First-principles data

Ge$_4$Ru (#152)
functional: DFT (r2SCAN)
K$_0$: 111 GPa

C$_{10}$H$_2$I$_2$O$_2$S$_2$ (#15)
functional: rVV10
K$_0$: 14 GPa

B$_2$CS (#122)
functional: SevenNet-0 (machine-learned potential)
K$_0$: 183 GPa

Au$_5$In$_2$Ni (#25)
functional: MACE-MPA-0 (machine-learned potential)
K$_0$: 110 GPa

CoPt7 (Fm-3m)
functional: hybrid DFT (HSE06)
remark: doubtful
K$_0$: 255 GPa

TaRuFeAl (F-43m)
functional: HISS
K$_0$: 260 GPa

GaPdTa$_6$ (#200)
functional: PET-OMat-S (machine-learned potential)
K$_0$: 178 GPa

TaCo (Cmcm)
functional: hybrid DFT (HSE06)
K$_0$: 255 GPa

GaNbO$_2$ (#166)
functional: MACE-MPA-0 (machine-learned potential)
K$_0$: 70 GPa

HgS$_6$Se$_2$Zn$_7$ (#156)
functional: Stillinger-Weber (force field)
K$_0$: 82 GPa

FeIr2Al4 (P4/mmm)
functional: MACE-MPA-0 (machine-learned potential)
K$_0$: 184 GPa

Ta$_3$W$_2$ (#12)
functional: PET-OMat-S (machine-learned potential)
K$_0$: 223 GPa
experiment: Ta0.6W0.4 (alloy, Im-3m): bulk modulus 237.9 GPa (298 K, ultrasonic pulse superposition)

IrSi (iridium monosilicide) (#194)
functional: DFT (PBEsol)
K$_0$: 234 GPa

Ba$_2$HgNPt (#123)
functional: DFT-LDA
K$_0$: 68 GPa

Lu$_3$S$_4$ (#220)
functional: MACE-MPA-0 (machine-learned potential)
K$_0$: 80 GPa

Ca$_2$Ir$_4$Si$_3$Zn (#115)
functional: DFT (r2SCAN)
K$_0$: 162 GPa

ordered In$_{0.5}$Sc$_{0.5}$N (#26)
functional: DFT (PBEsol)
K$_0$: 139 GPa

cubic antiperovskite Ca3GeO (Pm-3m)
functional: hybrid DFT (HSE06)
K$_0$: 63 GPa

In$_2$MoO$_6$ (#121)
functional: DFT (PBEsol)
K$_0$: 146 GPa

Sr$_2$SiO$_4$ (strontium orthosilicate) (#139)
functional: WC
K$_0$: 139 GPa

ReSTe (#186)
functional: r2SCAN+D3(BJ)
K$_0$: 49 GPa

O$_6$Rb$_2$RuSc (#225), on the lattice of K2ScRuO6
functional: MACE-MPA-0 (machine-learned potential)
K$_0$: 147 GPa

Mo5Ga2C3 (R-3m)
functional: PET-OMat-S (machine-learned potential)
K$_0$: 192 GPa

At$_3$Bi (#148)
functional: rev-vdW-DF2
K$_0$: 12 GPa